Q: What does DFT-r2SCAN give for the Nb-Ir compound Nb5Ir7 [No. 25] (-2.4% strain applied along the [010] axis)?
A: The a-axis length is 2.849 Å, the lattice constant b is 13.38 Å, the lattice constant c is 4.866 Å, the crystallographic density Dx is 16.20 g/cm^3, the mean nearest-neighbour distance is 2.720 Å and the shortest Ir–neighbor distance in the first coordination shell is 2.690 Å.

Q: What does GLLB-SC give for C2N4O4S3 [C2/c]?
A: The calculated direct band gap is 2.839 eV.

Q: What does HSE06+D3(BJ) give for C10H10Br4 [No. 14]?
A: The calculated Eg is 3.9 eV.

Q: What does MACE-MPA-0 (machine-learned potential) give for Cu3TaS3Te [No. 160]?
A: The volume per atom is 23 Å³/atom.

Task: estimate the DFT-HSE06 result for Nb3Ru4Sn [R-3m] (remark: doubtful: the average over energy may be far from the value at the Fermi level itself, and can even change the other way).
Answer: mean density of states in a window of roughly ±0.2 eV centred on EF 0.817 states/eV per atom

Q: What does DFT-r2SCAN give for Ag2ZnSiO4 [No. 7] (-0.8% equibiaxial strain in (001))?
A: The calculated direct band gap is 1.138 eV.

Q: What does DFT-r2SCAN give for Ba3Sr2CaPd3Ag3 [No. 5]?
A: The volume per atom is 31 Å³/atom.

Experiment gives URhAl (P-62m) a band gap of 0 eV (a metal, no gap).
Task: estimate the DFT-PBEsol result for the U-Rh-Al compound URhAl [No. 189].
Answer: calculated Eg 0.0 eV